Computed values

According to rev-vdW-DF2+U, thortveitite-type Co2P2O7 has a largest on-site spin moment of 2.782 μ_B.
At the B1WC level, orthorhombic NdSF [Cmme] shows a largest on-site spin moment of 2.841 μ_B.
According to SOGGA11-X, orthorhombic FeNbO4 [F222] has a largest on-site spin moment of 4.261 μ_B.
According to PBEsol+SOC, tetragonal CuAgCoBr4 [I-4] (+3% [110] uniaxial strain) has a largest on-site spin moment of 2.324 μ_B and a maximum absolute local orbital moment of 0.175 μ_B.
According to TASK, Ba2LaRuO6 [R-3] (+2% uniaxial strain along [0001], other dimensions held) (remark: not the ground state) has a largest on-site spin moment of 2.185 μ_B. Measurements on unstrained Ba2LaRuO6 (P-1) find an ordered moment of 1.96 μB (powder, for Ru, neutron diffraction).
At the optB86b-vdW level, monoclinic NiIn2S4 [C2/m] shows a largest on-site spin moment of 1.154 μ_B.
At the vdW-DF2 level, tetragonal Sr2Mn2OTe2F2 [I4/mmm] shows a largest on-site spin moment of 4.129 μ_B.
According to AM05, Lu4NbV3Si4 [I-42m] (remark: doubtful) has a largest on-site spin moment of 0.000 μ_B.
According to DFT-LDA, rhombohedral MnPtH6 [R-3] has a largest on-site spin moment of 4.076 μ_B.
According to DFT-LDA, trigonal LiRuF6 [P312] ((0001) biaxial strain, ε = +1.2%) has a largest on-site spin moment of 1.484 μ_B.
At the HSE06 hybrid DFT level, Ni2SiO4 spinel (+3% biaxial strain in (111), no Poisson relaxation) shows a largest on-site spin moment of 1.755 μ_B, a strain energy per atom of 25.27 meV per atom and a mean in-plane stress (negative in compression) of 13.58 GPa. Experiment gives unstrained Ni2SiO4 (Pnma) an ordered moment of 2.08 μB (for Ni, 2 K, neutron powder diffraction).
At the M06-SX level, rhombohedral CaLa2VO6 [R-3] shows a largest on-site spin moment of 0.978 μ_B.